Computed values

crystal	symmetry	theory	result	lab value
LaCo<sub>4</sub>Zn<sub>8</sub>	I4/mmm, no. 139	DFT (r2SCAN)	maximum spin moment within an atomic sphere 1.63 Bohr magnetons; average spin splitting in the highest 1 eV of occupied states 0.098 eV; avg. spin splitting (CBM to CBM + 1 eV) 0.13 eV; max. current spin polarization P<sub>max</sub> 6 %; stabilization energy of the best altermagnetic state over the best competing magnetic state 1.9 meV per magnetic atom	-
Fe<sub>3</sub>Ir<sub>5</sub>	Cmmm, no. 65	DFT (r2SCAN)	maximum spin moment within an atomic sphere 3.24 Bohr magnetons	-
Y<sub>5</sub>Sc<sub>3</sub>	P4mm, no. 99	DFT (r2SCAN)	maximum spin moment within an atomic sphere 0.67 Bohr magnetons	-
Co2GeF8	P-1	r2SCAN+U	maximum spin moment within an atomic sphere 2.63 Bohr magnetons	-
Sr<sub>3</sub>YFeO<sub>6</sub>	R-3c, no. 167	r2SCAN+U	maximum spin moment within an atomic sphere 3.97 Bohr magnetons; stabilization energy of the best altermagnetic state over the best competing magnetic state -0.7 meV per magnetic atom	-
NaHgUBr<sub>6</sub>	P-31c, no. 163	r2SCAN+rVV10	maximum spin moment within an atomic sphere 1.49 Bohr magnetons	-
Rb<sub>2</sub>BaPu<sub>2</sub>O<sub>7</sub>	I4/mmm, no. 139	r2SCAN+U	maximum spin moment within an atomic sphere 2.66 Bohr magnetons; stabilization energy of the best altermagnetic state over the best competing magnetic state -6.0 meV per magnetic atom	-
CaCoGe2O6	C2/c	r2SCAN+U	maximum spin moment within an atomic sphere 2.62 Bohr magnetons	ordered moment = 3.28 μB (for Co, 1.4 K, neutron powder diffraction)
NaTlCu<sub>2</sub>F<sub>8</sub>	I422, no. 97	r2SCAN+U	maximum spin moment within an atomic sphere 0.79 Bohr magnetons; stabilization energy of the best altermagnetic state over the best competing magnetic state -1.5 meV per magnetic atom	-
Ca2RhO4	Cmmm	DFT (r2SCAN)	maximum spin moment within an atomic sphere 0.52 Bohr magnetons	-
Cr<sub>3</sub>Ga	Pm-3n, no. 223	DFT (r2SCAN)	maximum spin moment within an atomic sphere 2.96 Bohr magnetons	-
TlNiIO<sub>6</sub>	P312, no. 149	DFT (r2SCAN)	maximum spin moment within an atomic sphere 1.62 Bohr magnetons	-
GaCrRuO6	P42nm	r2SCAN+U	maximum spin moment within an atomic sphere 1.83 Bohr magnetons; stabilization energy of the best altermagnetic state over the best competing magnetic state -44 meV per magnetic atom	-
NiRh<sub>3</sub>Ge	Cmcm, no. 63	DFT (r2SCAN)	maximum spin moment within an atomic sphere 0.87 Bohr magnetons	-
Ca<sub>2</sub>Mn<sub>2</sub>Ge<sub>2</sub>N	C2/m, no. 12	DFT (r2SCAN)	maximum spin moment within an atomic sphere 2.97 Bohr magnetons	-
MnRh	Pm-3m	DFT (r2SCAN)	maximum spin moment within an atomic sphere 3.90 Bohr magnetons	MnRh (tetragonal CuAu (L1_0) type, P4/mmm): ordered moment = 2.3 μB (for Mn, 77 K, neutron diffraction)
RbVSe<sub>2</sub>	Fddd, no. 70	r2SCAN+rVV10	maximum spin moment within an atomic sphere 1.63 Bohr magnetons	-
Tl<sub>2</sub>NpPuS<sub>4</sub>	P2/m, no. 10	r2SCAN+rVV10	maximum spin moment within an atomic sphere 4.76 Bohr magnetons	-
CuCrTiS<sub>4</sub>	P2/m, no. 10	DFT (r2SCAN)	maximum spin moment within an atomic sphere 2.67 Bohr magnetons	-
Cr<sub>8</sub>Co	I4/mmm, no. 139	DFT (r2SCAN)	maximum spin moment within an atomic sphere 2.45 Bohr magnetons	-
Fr4CuSi2O7	P-1	DFT (r2SCAN)	maximum spin moment within an atomic sphere 0.61 Bohr magnetons	-
CrO(PO<sub>4</sub>)	Cc, no. 9	r2SCAN+U	maximum spin moment within an atomic sphere 0.83 Bohr magnetons; stabilization energy of the best altermagnetic state over the best competing magnetic state -3.9 meV per magnetic atom	-
BaGdAuSe<sub>2</sub>S	Cmcm, no. 63	r2SCAN+rVV10	maximum spin moment within an atomic sphere 6.97 Bohr magnetons; stabilization energy of the best altermagnetic state over the best competing magnetic state -0.2 meV per magnetic atom	-
AlMnCe₃S₇	P6₃, #173	DFT (r2SCAN)	maximum spin moment within an atomic sphere 4.21 Bohr magnetons; average spin splitting in the highest 1 eV of occupied states 0.008 eV; avg. spin splitting (CBM to CBM + 1 eV) 0.004 eV; stabilization energy of the best altermagnetic state over the best competing magnetic state -0.2 meV per magnetic atom	-
TaCoRuGa	F-43m, no. 216	DFT (r2SCAN)	maximum spin moment within an atomic sphere 1.38 Bohr magnetons	-
Cs2Pb2NpS6	C2/m	r2SCAN+rVV10	maximum spin moment within an atomic sphere 1.74 Bohr magnetons	-
Na2Ag2NpTe4	C2/m	r2SCAN+rVV10	maximum spin moment within an atomic sphere 3.36 Bohr magnetons	-
Mo7Mn	R-3m	DFT (r2SCAN)	maximum spin moment within an atomic sphere 3.37 Bohr magnetons	-
sodium ozonide	Imm2, no. 44	DFT (r2SCAN)	maximum spin moment within an atomic sphere 0.30 Bohr magnetons	-
NaCoCl<sub>3</sub>	C2/c, no. 15	r2SCAN+U+rVV10	maximum spin moment within an atomic sphere 2.58 Bohr magnetons; stabilization energy of the best altermagnetic state over the best competing magnetic state 0.0 meV per magnetic atom	-
MnSc<sub>2</sub>TiO<sub>6</sub>	P2<sub>1</sub>/c, no. 14	r2SCAN+U	maximum spin moment within an atomic sphere 4.06 Bohr magnetons; stabilization energy of the best altermagnetic state over the best competing magnetic state -1.5 meV per magnetic atom	-
monoclinic double perovskite strontium cobalt tungstate	-	r2SCAN+U	maximum spin moment within an atomic sphere 2.62 Bohr magnetons; stabilization energy of the best altermagnetic state over the best competing magnetic state -8.2 meV per magnetic atom	ordered moment = 2.35 μB (powder, for Co, 4 K, neutron diffraction)